1. Au$_2$CdGeSe$_2$Te$_2$ (Fmm2): r2SCAN meta-GGA energy of formation -0.2 eV per atom
2. ordered Mg$_{0.125}$Zn$_{0.875}$O (P3m1): DFT (PBEsol) mean electron mass 0.17 electron masses
3. LaPt$_4$Si (Cmmm): AM05 volume 17 Å³ per atom
4. CrMnPt$_6$ (P4/mmm), (110) in-plane biaxial strain of -1%: DFT (PBEsol) density of states within about 0.2 eV of the Fermi level 1.105 states/eV per atom, spin polarisation near the Fermi level 50.54 %, largest spin moment on one atom 3.693 μB, mean in-plane stress, positive in tension -4.301 GPa
5. CO$_2$ (Pnma), P = 3 GPa: HSE06+D3 volume 12 Å³ per atom [experiment: CO2 (Pa-3) at ambient pressure: volume = 14.82 Å³/atom (150 K, diffraction)]
6. Nb$_3$MoRu$_2$ (P4/mmm), -0.75% uniaxial deformation along [001]: MS0 (remark: doubtful: the k-mesh, or the interpolation on it, may be too coarse) density of states within about 0.2 eV of the Fermi level 0.702 states/eV per atom
7. α-PbO2-type MgH$_2$: HSE06 hybrid DFT calculated band gap 4.7 eV
8. Co$_2$Au$_6$Ni (Fmmm): r2SCAN meta-GGA density of states within about 0.2 eV of the Fermi level 0.499 states/eV per atom, spin polarisation near the Fermi level -42.05 %, largest spin moment on one atom 2.005 μB
9. CdB$_2$C$_8$N$_8$ (P$\bar{3}$m1): PBEsol+D3(BJ) (remark: doubtful: it includes the strain energy of another functional's geometry) energy of formation 0.3 eV per atom
10. PtPdSi (Amm2), +1.5% uniaxial deformation along [100]: r2SCAN meta-GGA lattice constant a 3.613 Å, lattice constant b 11.15 Å, lattice constant c 6.423 Å, density 12.69 g/cm³, mean distance to the nearest neighbour 2.435 Å, shortest distance from Pt to its first shell of neighbours 2.383 Å
11. HfZr$_3$Sb$_2$As$_2$ (P3m1): r2SCAN meta-GGA bulk modulus 115 GPa
12. CaAs$_4$ (P2$_1$/c): HSEsol calculated band gap 1.0 eV
13. ordered WS$_{1.5}$Se$_{0.5}$ (P3m1): HSE06+D3(BJ) calculated band gap 1.4 eV
14. In$_3$Al$_3$As$_4$Bi$_2$ (Cm): PET-OMAD-S (machine-learned potential) bulk modulus 50 GPa
15. Al$_6$AsP$_5$ (Cm), -2% uniaxial deformation along [001]: r2SCAN meta-GGA calculated band gap 1.7 eV
16. Zr4Fe2Pt2SbAs3 (C2), -4.5% biaxial strain in the (100) plane, other dimensions held: GLLB-SC calculated band gap 1.8 eV
17. Co7Ni5 (Pmm2), +3% uniaxial strain along [001], other dimensions held: HISS net moment 1.6 μB per atom
18. beta-MoB (Cmcm), -1.6% uniaxial strain along [010]: AM05 (remark: doubtful: the k-mesh, or the interpolation on it, may be too coarse) density of states within about 0.2 eV of the Fermi level 0.446 states/eV per atom, mean Fermi velocity 5.734 10⁵ m/s
19. HfTaS3Te (P3m1): DFT-LDA (remark: doubtful) density of states within about 0.2 eV of the Fermi level 0.519 states/eV per atom
20. Au$_5$Sn (R32), (0001) in-plane biaxial strain of -3%: r2SCAN meta-GGA mean in-plane stress, positive in tension -5.637 GPa
21. LaPtSi$_2$ (Cmcm): SevenNet-0 (machine-learned potential) volume 20 Å³ per atom
22. AlAgF$_6$ (R$\bar{3}$), -1% uniaxial deformation along [0001]: AM05 (remark: doubtful: the average over energy may be far from the value at the Fermi level itself, and can even change the other way) density of states within about 0.2 eV of the Fermi level 1.325 states/eV per atom
23. Rb$_3$NiH$_6$ (Fm$\bar{3}$m): r2SCAN meta-GGA density of states within about 0.2 eV of the Fermi level 0.343 states/eV per atom, shear modulus (Hill average) 10.01 GPa, Young's modulus (Hill average) 25.93 GPa, elastic constant C11 32.45 GPa, elastic constant C12 15.37 GPa, elastic constant C44 11.13 GPa
24. PuRh$_3$ (Pm$\bar{3}$m), (111) in-plane biaxial strain of +3.6%: HSE06 hybrid DFT (remark: doubtful: the cells may be in different spin or electronic states, so their differences needn't come from the stated change) volume 17 Å³ per atom [experiment: unstrained PuRh3 (Pm-3m): volume = 16.51 Å³/atom (diffraction)]
25. A15 V$_3$Ir, biaxially strained by +2.4% in the (110) plane, cell otherwise fixed: r2SCAN meta-GGA mean distance to the nearest neighbour 2.479 Å, shortest distance from V to its first shell of neighbours 2.405 Å, longest distance from V to its first shell of neighbours 2.988 Å
26. GeSc$_2$Se$_4$, two-dimensional crystal: HSE12s (remark: doubtful) ionization potential 5.3 eV
27. C$_{18}$H$_{14}$O$_2$Se$_2$ (P$\bar{1}$), (010) in-plane biaxial strain of -1.5%: r2SCAN+D3(BJ) (remark: doubtful) hole mass (harmonic mean over directions) 1.232 m_e
28. Zr$_4$Ni$_5$Pt$_3$Sn$_4$ (P$\bar{4}$3m): PET-OMat-S (machine-learned potential) (remark: without LO-TO splitting) top optical phonon 202 cm⁻¹
29. CsK$_2$Ag$_3$C$_6$ (C2/m): DFT (PBEsol) hole mass (harmonic mean over directions) 0.960 m_e
30. Y3BiO6 (R-3): MACE-MPA-0 (machine-learned potential) lowest optical phonon at the zone centre (negative if imaginary) 54.81 cm⁻¹
31. ZrCu3S4 (P-43m), -1% biaxial strain in the (001) plane: PET-MAD-S 1.6 (machine-learned potential) volume 21 Å³ per atom
32. Ni$_7$Ag$_2$ (P$\bar{6}$2m), constrained to the Ni$_7$Cu$_2$ lattice: HSE06 hybrid DFT density of states within about 0.2 eV of the Fermi level 0.417 states/eV per atom, spin polarisation near the Fermi level -43.30 %, largest spin moment on one atom 0.964 μB